DFT-PBE run on Mg2In5Ga (space group P4/mmm) finished: formation enthalpy = -0.04 eV atom⁻¹
optB86b-vdW run on MgCO3 (space group R32) finished: formation enthalpy = -2.11 eV atom⁻¹ [observed: MgCO3 (magnesite, R-3c): formation enthalpy = -1095.8 kJ/mol (298.15 K)]
DFT-PBE run on KCa2IO6 (space group P-31m) finished: formation enthalpy = -1.74 eV atom⁻¹
r²SCAN+rVV10 run on K2BaPt2Te4 (space group Immm) finished: formation enthalpy = -0.96 eV atom⁻¹
DFT-PBE run on NbSe2Br2 (space group P-1) finished: formation enthalpy = -0.78 eV atom⁻¹
r²SCAN+rVV10 run on BaReO3Cl3 (space group Cc) finished: formation enthalpy = -2.03 eV atom⁻¹
DFT-r2SCAN run on Li2ReO3 (space group C2/m) finished: formation enthalpy = -1.95 eV atom⁻¹
r²SCAN+U run on NaNi2O3 (space group P2/m) finished: formation enthalpy = -1.19 eV atom⁻¹
r²SCAN+U run on LiLuF4 (space group I41/a) finished: formation enthalpy = -4.02 eV atom⁻¹
DFT-r2SCAN run on Na3(O2)2 (space group P-4m2) finished: formation enthalpy = -1.01 eV atom⁻¹
r²SCAN+rVV10 run on B1 KCl finished: formation enthalpy = -2.29 eV atom⁻¹ [observed: formation enthalpy = -436.7 kJ/mol (298 K, Kubaschewski thermochemical tables)]
DFT-r2SCAN run on ThZr2S4 (space group P2/m) finished: formation enthalpy = -1.93 eV atom⁻¹
r²SCAN+U run on Cs3FeO4 (space group Cmm2) finished: formation enthalpy = -1.39 eV atom⁻¹
r²SCAN+rVV10 run on MoO2Br2 (space group Cc) finished: formation enthalpy = -1.42 eV atom⁻¹ [observed: MoO2Br2 (phase not stated): formation enthalpy = -1.304 eV/atom (298 K)]
DFT-r2SCAN run on CoNi2H2 (space group P-3m1) finished: formation enthalpy = 0.07 eV atom⁻¹
r²SCAN+U run on Mn11SiO24 (space group P2) finished: formation enthalpy = -1.91 eV atom⁻¹
r²SCAN+rVV10 run on MnCrSi2N4 (space group P2_1) finished: formation enthalpy = -0.98 eV atom⁻¹
DFT-r2SCAN run on Cu5ScS4 (space group P2/m), no spin finished: formation enthalpy = -0.69 eV atom⁻¹
r²SCAN+rVV10 run on Cs2Bi2ThSe6 (space group P-31m) finished: formation enthalpy = -1.23 eV atom⁻¹
DFT-r2SCAN run on Na2BaF4 (space group Pnma) finished: formation enthalpy = -3.40 eV atom⁻¹
DFT-r2SCAN run on CdFe2S4 (space group Pban) finished: formation enthalpy = -0.53 eV atom⁻¹
DFT-PBE run on La2Au2InBi (space group I-42d) finished: formation enthalpy = -0.83 eV atom⁻¹
HSEsol run on Ag2ZrS3 (space group P31m) finished: formation enthalpy = -0.93 eV atom⁻¹
DFT-r2SCAN run on LaAuAs2 (space group Pnma) finished: formation enthalpy = -0.93 eV atom⁻¹